DFT results

Zr2Re2OsZn (Cmcm) / DFT (r2SCAN) / elastic shear modulus 92 GPa / Young's modulus of elasticity 243 GPa
Pr₄Mn₈GeSi₃C₄ (Pmm2) / DFT (r2SCAN) / elastic shear modulus 72 GPa / Young's modulus of elasticity 173 GPa
nitrogen(IV) oxide (R3̄) / hybrid DFT (HSE06) / computed minimum direct band gap 2.78 eV
Mn₄AlGe(113) (Amm2) / DFT (r2SCAN) / surface energy per unit area 1.38 J/m²
Fe₂Co₃Sb (P3̄m1) / DFT (r2SCAN) / crystallographic density D_x 8.84 g cm⁻³ / E_hull (compound itself excluded from the hull) 139 meV/atom / E_coh 4.38 eV/atom / Fermi-level density of states 0.53 per eV per atom
NaLi₇I₈ (Fm3̄m) / DFT (r2SCAN) / computed energy band gap 4.97 eV
Ca₄Nd₄Cu₃Al₂O₁₆ (I4/mmm) / r²SCAN linear response (remark: above the gap, and may be far too high) / width of the magnon spectrum calculated by linear response 604 meV
Hf₃BN₅ (Pnma) / DFT (r2SCAN) / volume per atom 11.4 Å3/atom
Ba₂MnAuTe₂F₃ (C2/m) / r²SCAN+rVV10 / volume per atom 24.7 Å3/atom
HgBeO2 (Cccm) / r²SCAN+rVV10 / crystallographic density D_x 6.19 g cm⁻³ / E_hull (compound itself excluded from the hull) 221 meV/atom / E_coh 4.10 eV/atom
TiRhBi₃ (Cmmm) / r²SCAN+rVV10 / elastic shear modulus 14 GPa / Young's modulus of elasticity 37 GPa
Ba₂Sm₂ZnNiMnFeO₁₀ (P4̄m2) / r²SCANh (remark: 4f levels left out) / computed minimum direct band gap 2.63 eV
La₂MgZrSe₆ (Pnnm), spin polarisation off / DFT (r2SCAN) / crystallographic density D_x 5.86 g cm⁻³ / E_coh 4.93 eV/atom
Pm3Yb3TlPbN2 (R-3m) / r²SCAN+rVV10 / elastic shear modulus 59.2 GPa / Young's modulus of elasticity 142 GPa
Ti₄O₃N₂ (Pmmm) / DFT (r2SCAN) / volume per atom 10.0 Å3/atom
bismuth trisulfide (P2₁) / the learned potential PET-MAD, at its own relaxed structure and not DFT's / V_0 (MLIP-relaxed structure) 29.22 Å3/atom / ML-potential energy of formation for structures optimised with the same potential -0.316 eV/atom / ΔE_MLIP vs. competing phases (all phases MLIP-relaxed) 114 meV/atom; vs expt.: Bi2S3 (Pnma): volume 25.11 Å³/atom (diffraction), formation enthalpy -143 kJ/mol (298 K)
TiVN₂(001) (I4₁/amd) / DFT (r2SCAN) / surface energy per unit area 1.54 J/m²
Fe₈N (I4/mmm) / DFT (r2SCAN) / formation enthalpy -0.06 eV/atom; vs expt.: Fe8N (phase not stated): formation enthalpy -11.286 kJ/mol (298 K)
Na₃LiFe₄O₁₂ (R3) / DFT (r2SCAN) / formation enthalpy -1.51 eV/atom
Co₃Ni₂Rh₆Be₂Al₃ (P4/mmm) / DFT-PBEsol (remark: the magnetic order is undecided) / net magnetization 0.43 μ_B/atom
Th4Mn2Ni8Be3Si3As4N4 (I4/mmm) / DFT (r2SCAN) / crystallographic density D_x 8.07 g cm⁻³ / E_hull (compound itself excluded from the hull) 61 meV/atom / E_coh 5.40 eV/atom / Fermi-level density of states 0.28 per eV per atom
Ti₂PN (R3̄m) / r²SCAN+rVV10 / formation enthalpy -1.50 eV/atom
LaCu₃AlTc₃O₁₂ (R3̄) / hybrid DFT (HSE06) / volume per atom 10.4 Å3/atom
Y2In3N5 (R3m) / DFT (r2SCAN) / volume per atom 15.6 Å3/atom